Calculated properties

Compound & Symmetry & Case & Functional & Remark & Result & expt. \\
\hline
orthorhombic EuCdGeS4 & Ama2 & - & r2SCAN+rVV10 & - & mean atomic volume 23.5 Å^3/atom & - \\
monoclinic ZnWO4 & P2/c & - & BLYP & without LO-TO splitting & top zone-centre optical mode 844 cm^-1 & highest zone-centre phonon = 906.9 cm⁻¹ (wolframite, 298 K, highest Raman-active mode, Ag; infrared modes not listed, Raman spectroscopy) \\
rock-salt CaSe & Fm-3m & on the r2SCAN+rVV10 structure & QSGW & - & theoretical Eg 4.53 eV & band gap = 3.85 eV (NaCl type, single crystal, 2 K, indirect, X conduction band to Gamma valence band) \\
delta-MoN & P63mc & - & HSEsol & - & total magnetic moment per atom 0.00 Bohr magnetons per atom & - \\
monoclinic Tl2SnS3 & C2/m & - & SCAN & - & formation energy per atom -0.46 eV/atom & - \\
alpha-Fe2O3 & - & - & revTPSS & - & Fe spin moment 3.46 μB & ordered moment = 5 μB (α, corundum, for Fe, approximate, neutron diffraction) \\
KInSe2 & C2/c & on the r2SCAN+rVV10 structure & an optimally tuned hybrid with spin-orbit coupling & - & theoretical min. direct gap 3.18 eV & KInSe2 (C2/c): optical gap = 2.71 eV (at an unstated temperature, from a Tauc plot of absorption, on a film) \\
L21 Ni2HfSn & - & - & r2SCAN+D3 & - & a-axis length 6.197 angstrom & a = 6.24 Å (diffraction) \\
alpha-CdSO4 & - & - & AM05 & - & mean atomic volume 12.6 Å^3/atom & volume = 12.12 Å³/atom (diffraction) \\
Li2ZnSnSe4 & Pc & - & LAK & - & a-axis length 6.838 angstrom; lattice parameter b 7.172 angstrom; c 10.872 angstrom; unit-cell angle β 128.89 degrees & a = 6.685, b = 7.03 Å (single crystal, 296 K, single-crystal X-ray diffraction, on the paper's own axes) \\
cubic SrTiO3 & Pm-3m & - & LAK & without LO-TO splitting & top zone-centre optical mode 532 cm^-1 & highest zone-centre phonon = 546.1 cm⁻¹ (cubic perovskite, single crystal, 300 K, FTIR reflectivity) \\
triclinic K2Mo2O7 & P-1 & - & RPBE & it relaxed far from the starting structure & total (electronic + ionic) dielectric constant 11.0 & static permittivity = 9.8 (ceramic, microwave, cold sintered, 94.1% dense) \\
Co3O4 & Fd-3m & - & optB88-vdW & - & a-axis length 8.087 angstrom & a = 8.084 Å (cubic) \\
Re2Al & I4/mmm & - & DFT (PBE) & - & a-axis length 2.999 angstrom; c 9.646 angstrom & a = 2.98, c = 9.58 Å (powder) \\
Ba2YInSe5 & Cmc21 & on the r2SCAN+rVV10 structure & PBE0 & - & theoretical min. direct gap 2.69 eV & band gap = 2.31 eV (powder, diffuse reflectance) \\
monoclinic HfB2O5 & P21/c & - & rev-vdW-DF2 & - & theoretical Eg 4.38 eV & - \\
LaB6 & Pm-3m & - & DFT (LDA) & - & formation energy per atom -0.57 eV/atom & formation enthalpy = -400 kJ/mol (cubic hexaboride) \\
rock-salt EuTe & Fm-3m & - & BEEF-vdW & - & longitudinal sound speed cl 3.03 km/s; shear-wave speed 1.86 km/s; θD 180 K & Debye temperature = 140 K (calorimetric, specific heat) \\
MgB4 & Pnma & - & PET-OMATPES (a learned potential that was trained on r2SCAN), at its own relaxed structure and not DFT's & - & mean atomic volume 8.9 Å^3/atom & volume = 9.04 Å³/atom (diffraction) \\
CsCl-type CsI & Pm-3m & on the r2SCAN+rVV10 structure & DFT (PBEsol) & on the structure from r²SCAN+rVV10, of the electrons alone, at long wavelengths & refractive index 1.86; double refraction 0.000 & refractive index = 1.79 (emission peak 550 nm) \\
bismuthinite (Bi2S3) & Pnma & - & optB86b-vdW & - & C33 68.8 GPa; C44 32.9 GPa; C66 9.6 GPa & - \\
Ti2GeC MAX phase & - & - & optB86b-vdW & - & C33 301 GPa; C44 124 GPa; C66 107 GPa & - \\
RhAs3 & Im-3 & - & PBE0 & - & K0 136 GPa & bulk modulus = 130 GPa (skutterudite) \\
zinc-blende ZnSe & F-43m & - & vdW-DF2 & - & K0 46 GPa & bulk modulus = 64.7 GPa (zincblende, low-temperature limit) \\